Simulation summary

| Compound | Symmetry | System | Functional | Remark | Result | lab value |
|---|---|---|---|---|---|---|
| CsVCl3 | P6_3/mmc, hexagonal | ε_biax = +1.5% in the (0001) plane | PBEsol | doubtful: the run may have ended in a false, metastable or unconverged electronic or spin state | largest spin moment on one atom 1.867 μB; energy relative to the unstrained cell 0.537 meV/atom; mean in-plane stress, positive in tension 0.579 GPa | unstrained CsVCl3 (P63/mmc): ordered moment = 1.97 μB (for V, extrapolated to 0 K, by neutron scattering) |
| Cs2KTbCl6 | P4/mmm, tetragonal | ordered P4/mmm structure with 67% unlike-atom pairs | PBEsol+SOC | - | largest spin moment on one atom 5.711 μB; largest orbital moment on one atom, in size 1.314 μB; energy relative to the Fm-3m order 48.50 meV/atom | - |
| Lu3FeO6 | Cmc2_1, orthorhombic | - | LC-ωPBE | - | largest spin moment on one atom 4.059 μB; median energy of the optical transitions 17.22 eV | - |
| ScCrO4 | I4_1/amd, tetragonal | ferromagnetically ordered | HSE06 | - | largest spin moment on one atom 1.001 μB | - |